We ran DFT (PBEsol) on tetragonal Ag$_4$CuAu$_3$As$_4$ in I-42m, No. 121 (remark: without LO-TO splitting) and found that its highest optical phonon frequency at Γ is 196 cm-1.
We ran DFT (r2SCAN) on Cs3TaS2Se2 in Fmm2 (+1% biaxial strain in the (001) plane) (remark: without LO-TO splitting) and found that its highest optical phonon frequency at Γ is 430 cm-1.
We ran DFT (r2SCAN) on orthorhombic La$_2$InGe$_3$Al$_4$ in Amm2, No. 38 (remark: without LO-TO splitting) and found that its highest optical phonon frequency at Γ is 305 cm-1.
We ran hybrid DFT (HSE06) on rhombohedral Na$_4$BaBi$_2$ in R-3m, No. 166 (remark: without LO-TO splitting) and found that its highest optical phonon frequency at Γ is 187 cm-1.
When FeB-type TiSi in Pnma, No. 62 (shear strain of +3.38% between the [100] and [010] directions) is calculated with hybrid DFT (HSE06) (remark: without LO-TO splitting), the highest optical phonon frequency at Γ is 478 cm-1.
When IrCu2Ga in P4/mmm is calculated with DFT-LDA (remark: doubtful: differences from other cells or methods may come from unequal k-meshes, smearings or other settings; without LO-TO splitting), the highest optical phonon frequency at Γ is 252 cm-1.
When tetragonal HfTiN$_2$S in I4mm, No. 107 ((001)-plane biaxial strain: -1%) is calculated with PET-OMAD-S (machine-learned potential) (remark: without LO-TO splitting), the highest optical phonon frequency at Γ is 675 cm-1.
When wurtzite ZnSe ((10-10)-plane biaxial strain: -4.5%, cell clamped out of plane) is calculated with PBEsol+D3(BJ) (remark: without LO-TO splitting), the highest optical phonon frequency at Γ is 270 cm-1. Experimentally, unstrained ZnSe (zinc blende, F-43m) has a highest zone-centre phonon of 205 cm⁻¹ (powder, 300 K, Raman scattering).
We ran optB88-vdW on cubic Be$_3$ZnSe$_4$ in P-43m, No. 215 (at 2.5 GPa) (remark: without LO-TO splitting) and found that its highest optical phonon frequency at Γ is 556 cm-1.
When trigonal CdZn$_5$S$_4$Te$_2$ in P3m1, No. 156 is calculated with SevenNet-0 (machine-learned potential) (remark: without LO-TO splitting), the highest optical phonon frequency at Γ is 288 cm-1.
We ran DFT (r2SCAN) on tetragonal Sb$_4$GaNAs$_4$ in I-4, No. 82 (remark: without LO-TO splitting) and found that its highest optical phonon frequency at Γ is 383 cm-1.
We ran DFT (PBEsol) on rhombohedral NaCoF$_6$ in R-3, No. 148 (fixed NaIrF$_6$ cell) (remark: doubtful: it relaxed to a cell whose proportions differ from the given one's by over 8%; without LO-TO splitting) and found that its highest optical phonon frequency at Γ is 658 cm-1.